Simulation summary

At the DFT-PBEsol level, PdPtGeSi (Pm) shows a lattice constant a of 5.643 Å, a lattice constant b of 3.593 Å, a lattice constant c of 6.079 Å, a density of 10.84 g/cm³, a mean distance to the nearest neighbour of 2.447 Å and a β of the conventional cell of 90.41 °. According to PET-MAD-S 1.6 (machine-learned potential), TiNbAlC (P-6m2) (remark: without LO-TO splitting) has a top optical phonon of 651 cm-1. When AlSb (F-43m) is measured, the volume is 28.86 Å³/atom (diffraction). At the DFT-PBEsol level, AlSb (R-3m) (remark: doubtful: the k-mesh, or the interpolation on it, may be too coarse) shows a volume of 22.3 Å³/atom. According to DFT-r2SCAN, a freestanding sheet of MoO3 (under an in-plane biaxial strain of +1%) has a height between the outermost atoms of 6.221 Å, a shortest distance from O to its first shell of neighbours of 1.670 Å and a longest distance from O to its first shell of neighbours of 1.950 Å.